Simulation summary

r2SCAN+U predicts that FeNiO2 (space group I41/amd, tetragonal) has a spin polarisation of a current along its best direction of 0.0 %, a largest altermagnetic splitting of 0.00 eV, a mean altermagnetic splitting of 0.000 eV and a lead of the best altermagnetic order over the best other of -82.1 meV per magnetic atom.
r2SCAN meta-GGA gives KNbO8P2 (space group C2/m, monoclinic) a density of 2.97 g/cm³, an energy above competing phases of -3 meV/atom and a cohesive energy of 5.66 eV/atom.
r2SCAN meta-GGA predicts that Mn2Pd7Pt2Ru (space group Cmmm, orthorhombic) has an energy of formation of -0.24 eV per atom.
HSE06 hybrid DFT predicts that Ba2Cu2ZnSe4 (space group Fddd) has a calculated band gap of 1.59 eV.
r2SCAN meta-GGA gives PSY (space group P21/m, monoclinic) a density of 4.20 g/cm³ and a cohesive energy of 5.29 eV/atom.
PBEsol+DMFT at 600 K with a fixed double counting, paramagnetic gives Fe2Ge2Th (space group I4/mmm, tetragonal) (double counting: fixed, kelvin: 600) a paramagnet's gap by DMFT of 0.0 eV, a mass enhancement by DMFT of 1.9, an electronic heat capacity coefficient γ by DMFT, per formula unit of 28.5 mJ/(mol K²), a paramagnet's largest lasting local moment along one axis by DMFT of 0.9 μB and a largest instantaneous local moment along one axis by DMFT of 2.00 μB.
r2SCAN meta-GGA predicts that Mo2O11Pa2 (space group P-1, triclinic) has a density of 6.23 g/cm³ and a cohesive energy of 6.57 eV/atom.
G0W0 from r2SCAN predicts that LiAlSeBr2 (space group C222) has a calculated excess of the least direct gap over the band gap by G0W0, before the exciton of 0.07 eV.
r2SCAN meta-GGA predicts that O4PtRh2 (space group R-3m, rhombohedral) (remark: the magnetic order is undecided) has a largest atomic moment of 0.21 μB, a magnetisation of 0.00 T, a size of the spin polarisation at Fermi level of 0.0 % and a lead of parallel spins over the best other order of -3 meV per magnetic atom.
r2SCAN meta-GGA predicts that NaCu3Mg4O12 (space group Im-3) has an energy of formation of -1.33 eV per atom.
DFT (PBE) gives BaGeMn (space group P4/nmm, tetragonal) a volume of 29.7 Å³ per atom. Measurements on it find a volume of 26.93 Å³/atom (diffraction).
r2SCAN+rVV10 predicts that Br9Cs5Nb2S4 (space group Immm, orthorhombic) has an energy of formation of -1.55 eV per atom.
r2SCAN+U fit to orders, Monte Carlo predicts that Cl6MnNiRb2 (space group P4/mmm, tetragonal) has a Néel temperature by the fit to orders of 214 K.
r2SCAN meta-GGA predicts that LuNW4 (space group I4/mmm, tetragonal) has a shear modulus of 141 GPa and a Young's modulus of 359 GPa.
r2SCAN meta-GGA gives Cu2NaO4Y (space group P4/mmm, tetragonal) a net moment of 0.00 μB per atom.
HSE06 hybrid DFT gives Be2CsNaO3 (space group Cm, monoclinic) a calculated band gap of 4.45 eV.
DD-r2SCANH with spin-orbit coupling predicts that ClLuO (space group P4/nmm, tetragonal) has a calculated band gap of 7.30 eV.
r2SCAN meta-GGA gives Cu4PdYb (space group F-43m, cubic) a shear modulus of 53 GPa and a Young's modulus of 138 GPa.
r2SCAN+rVV10 predicts that LuAcS3 (space group Pnma) has a net moment of 0.00 μB per atom.
PBEsol, quasi-harmonic to first order gives Cs2KRhF6 (space group Fm-3m) a mean linear thermal expansion at 300 K by PBEsol of 29.6 10⁻⁶/K and a mean Grüneisen parameter at 300 K by PBEsol of 1.63.
HSE06 with spin-orbit coupling gives IrLiSe2 (space group P-3m1, trigonal) a calculated band gap of 1.68 eV.
r2SCAN+rVV10 gives Cs2KAgO2 (space group Pnnm) a density of 4.89 g/cm³, an energy above competing phases of 48 meV/atom and a cohesive energy of 2.94 eV/atom.
r2SCAN+D4 predicts that Cl4I6O7S2 (space group P1, triclinic) has an energy of formation of -0.61 eV per atom.
DFT (PBE) predicts that IrKO3 (space group Fd-3m, cubic) has a largest atomic moment of 0.16 μB, a magnetisation of 0.06 T, a size of the spin polarisation at Fermi level of 18 % and a lead of parallel spins over the best other order of 10 meV per magnetic atom.